Calculated properties

Q: What does OFR2 give for pyrite-type MnTe2 in Pa-3?
A: The lattice constant a is 6.626 Å.
When it is measured, a = 6.951 Å (pyrite).

Task: estimate the DFT-LDA result for rutile ferrous fluoride in P4_2/mnm, tetragonal.
Answer: energy of formation -2.0 eV/atom
In the lab, it shows a formation enthalpy of -168 kcal/mol (rutile).

Q: What does r2SCAN with spin-orbit coupling give for CsSbSe2 in P2_1/c, monoclinic (r2SCAN+rVV10 optimized structure)?
A: The theoretical band gap is 1.5 eV.

Task: estimate the vdW-DF-cx result for gamma-BWO.
Answer: lattice constant a 5.433 Å, lattice constant b 16.433 Å and lattice constant c 5.419 Å
In experiments on Bi2WO6 (Pca21), a = 5.437, b = 16.43, c = 5.458 Å (diffraction, on the paper's own axes).

Task: estimate the AM05 result for Ta4AlC3 in P63/mmc.
Answer: volume 12 Å³/atom
In the lab, Ta4AlC3 (P63/mmc) shows a volume of 12.64 Å³/atom (293 K, diffraction).

Q: What does HSE06 hybrid DFT give for VMoO5 (vanadyl molybdate) in P4/n, tetragonal?
A: The volume is 15 Å³/atom.
When it is measured, the volume is 13.30 Å³/atom (diffraction).

Task: estimate the revPBE result for Ba4Ru3O10 in Cmce, orthorhombic.
Answer: volume 15 Å³/atom

Task: estimate the revPBE result for orthorhombic YFeO3 in Pnma.
Answer: volume 12 Å³/atom
When it is measured, the volume is 11.19 Å³/atom (diffraction).

Task: estimate the optB88-vdW result for rock-salt silver(I) bromide.
Answer: energy of formation -0.3 eV/atom
In the lab, it shows a formation enthalpy of -23.99 kcal/mol (298 K).

Q: What does HSE06 hybrid DFT give for Ca5(PO4)3F (pentacalcium fluoride triphosphate) in P6_3/m, hexagonal?
A: The isotropic shear modulus is 42.0 GPa, the isotropic Young's modulus is 109 GPa, the isotropic Poisson's ratio is 0.293, the elastic constant C11 is 139 GPa, the elastic constant C12 is 40.5 GPa and the elastic constant C13 is 65.8 GPa.
When it is measured, the shear modulus is 46.6 GPa (fluorapatite), the Young's modulus is 120 GPa (apatite, powder, natural mineral, isotropic compact, extrapolated from high pressure to full density, ultrasonic wave propagation), the Poisson's ratio is 0.27 (fluorapatite, isotropic polycrystal average), the C11 is 143.4 GPa (fluorapatite, sonic velocity), the C12 is 44.5 GPa (fluorapatite, single crystal, 298 K) and the C13 is 57.5 GPa (fluorapatite, single crystal, 298 K, natural crystal, ultrasonic pulse superposition).

Task: estimate the BEEF-vdW result for CrOCl (chromium(III) oxide chloride) in Pmmn, orthorhombic.
Answer: energy of formation -1.7 eV/atom
Experimentally, CrOCl (Pmmn) has a formation enthalpy of -566.47 kJ/mol (298 K).

Q: What does r2SCAN+rVV10, at 300 K with vibrations give for tetragonal CsPb2Br5?
A: The volume is 35 Å³/atom.

Task: estimate the vdW-DF-cx result for perovskite barium zirconium trisulfide in Pnma, orthorhombic.
Answer: theoretical band gap 1.0 eV
When it is measured, the band gap is 1.92 eV (single crystal, 295 K, band-to-band photoluminescence).

Q: What does vdW-DF3-opt2 give for monoclinic gallia?
A: The energy of formation is -2.0 eV/atom.
In the lab, it shows a formation enthalpy of -1089.8 kJ/mol (298 K).

Q: What does SCAN give for Cs2CdGe3S8 in P2_12_12_1, orthorhombic?
A: The volume is 29 Å³/atom.
In the lab, Cs2CdGe3S8 (P212121) shows a volume of 28.32 Å³/atom (293 K, diffraction).

Q: What does RPBE give for wurtz-stannite AgCd2GaS4?
A: The lattice constant a is 8.367 Å, the lattice constant b is 7.095 Å and the lattice constant c is 6.777 Å.
Experiment gives AgCd2GaS4 (Pmn21) a = 8.139, b = 6.939, c = 6.601 Å (293 K, diffraction, on the paper's own axes).